crystal & space group & functional & result & lab value \\
\hline
Sb$_2$Se$_3$ & P$\bar{3}$m1, no. 164 & HSE06+D3 & calculated least direct gap 0.22 eV; calculated band gap with spin-orbit coupling 0.08 eV; density 6.13 g/cm³; energy above competing phases 31 meV/atom & Sb2Se3 (Pnma): band gap = 1.2 eV (300 K); Sb2Se3 (orthorhombic, Pnma): smallest direct gap = 1.17 eV (298 K), density = 5.81 g/cm³ (298 K) \\
Na2Nb2TeS3 & P3m1 & HSE & calculated least direct gap 0.90 eV & - \\
Na2SnO3 & C2/m & HSE & calculated least direct gap 4.57 eV & Na2SnO3 (C2/c): band gap = 4.2 eV (powder, diffuse reflectance at room temperature) \\
BrCl & C2/m & HSE & calculated least direct gap 2.78 eV & - \\
CrRb$_2$O$_4$ & Pnma, no. 62 & HSE & calculated least direct gap 4.60 eV & - \\
AuNa$_2$As & Cmcm, no. 63 & HSE & calculated least direct gap 0.82 eV & - \\
Ga$_2$CuSi$_2$As$_5$ & C2, no. 5 & HSE & calculated least direct gap 1.36 eV; density 4.89 g/cm³; energy above competing phases 1 meV/atom & - \\
Li2PO2N & Cmc21 & HSE & calculated least direct gap 7.60 eV & - \\